Within r2SCAN, Ba₂Zn₂Ge (space group #15) is found to have a density of 5.484 g/cm³, a mean distance to the nearest neighbour of 2.911 Å, a lattice constant b of 6.204 Å, a lattice constant c of 8.311 Å and a β of the conventional cell of 102.3 °.
Within MACE-MPA-0 (machine-learned potential), Hf₃Co₈Au (space group #160) is found to have a lowest optical phonon at the zone centre (negative if imaginary) of 63.20 cm⁻¹.
RuAgP (space group #216) was studied in r2SCAN, where its elastic constant C44 equals 31.37 GPa, its Poisson's ratio (Hill average) equals 0.389, its longitudinal speed of sound in a polycrystal equals 5.140 km/s, its transverse speed of sound in a polycrystal equals 2.188 km/s and its elastic Debye temperature equals 295.9 K.
Within HSE06, Na₂AgAuSe₂ (space group #187) (remark: without LO-TO splitting) is found to have a highest zone-center phonon frequency of 181 cm⁻¹.
Sr₄Si₃O₁₀ (space group #139) was studied in HSE06, where its volume equals 10.7 Å³ per atom.
Within r2SCAN+D3(BJ), Nb₃TeI₇ (space group #156) (-1.6% axial strain in the [112̄0] direction) is found to have a mean transverse strain of 0.343 %.
FePt4Zn (space group P4/mmm) (-4.5% biaxial strain in the (001) plane, other dimensions held) was studied in SCAN+rVV10, where its net magnetic moment equals 0.60 μB per atom.
MnNi4 (space group I4/m) was studied in LDA (remark: doubtful), where its transverse speed of sound in a polycrystal equals 3.516 km/s and its elastic Debye temperature equals 541.2 K.
Within HSE06, MgCd₂ZnTe₄ (space group #160) (R3m-type order, 40% pairs of dissimilar atoms) is found to have a calculated band gap of 1.86 eV.
Within r2SCAN, Pd₂B (space group #140) is found to have a volume of 11.7 Å³ per atom. As measured, Pd2B (Pnnm) has a volume of 12.47 Å³/atom (diffraction).
CaAuBi (space group #194) was studied in BEEF-vdW, where its formation energy equals -0.60 eV per atom.
Within PBEsol, Pb2SnO4 (space group I4/mmm) (at 3 GPa) is found to have a calculated smallest direct gap of 2.100 eV.
MnAl (space group #123) (+3% axial strain along [110] at fixed cross-section) was studied in BLYP, where its net magnetic moment equals 1.14 μB per atom.
ordered Sr₀.₅Ca₁.₅Ge₃ (space group #6) was studied in PBEsol, where its calculated band gap equals 0.00 eV.
Within GFN1-xTB (tight binding), GaAl₇P₂As₆ (space group #6) (-2% (100) biaxial strain) is found to have a volume of 21.3 Å³ per atom.
Within PET-OMat-S (machine-learned potential), LuC₂ (space group #15) is found to have a shear modulus (Hill average) of 47.21 GPa, a Young's modulus (Hill average) of 122.4 GPa, a Poisson's ratio (Hill average) of 0.296, a longitudinal speed of sound in a polycrystal of 4.383 km/s, a transverse speed of sound in a polycrystal of 2.360 km/s and an elastic Debye temperature of 333.6 K.
Within HSE06, ordered WSe₁.₂Te₀.₈ (space group #164) is found to have a density of states within about 0.4 eV of the Fermi level of 0.294 states/eV per atom.
RuPtPdNi₅ (space group #123) was studied in PBEsol, where its density equals 12.13 g/cm³, its mean distance to the nearest neighbour equals 2.509 Å, its lattice constant a equals 3.668 Å, its lattice constant c equals 7.082 Å and its mean distance from the Ru site to its 12 nearest neighbours equals 2.519 Å.
Sc₄NO₃ (space group #221) was studied in HSE06, where its lowest optical phonon at the zone centre (negative if imaginary) equals 225.7 cm⁻¹.
Within HSE06, Na₂SrSiSe₄ (space group #121) is found to have a calculated band gap of 3.18 eV.
Within DD-r2SCANH, KZnInCl₆ (space group #149) is found to have a calculated smallest direct gap of 7.039 eV.
Within PET-MAD-S 1.6+D3(BJ) (machine-learned potential), HfSn₂S₄Se₂ (space group #12) is found to have a formation energy of -0.91 eV per atom.
Within rev-vdW-DF2, YLuCl₂Br₄ (space group #5) (+1.5% (001) biaxial strain) is found to have an energy relative to the unstrained cell of 1.517 meV/atom and a mean in-plane stress, positive in tension of 0.570 GPa.
Cr₄Mg (space group #87) (at the lattice parameters of Cr₄Al) was studied in PBEsol, where its bulk modulus equals 233 GPa.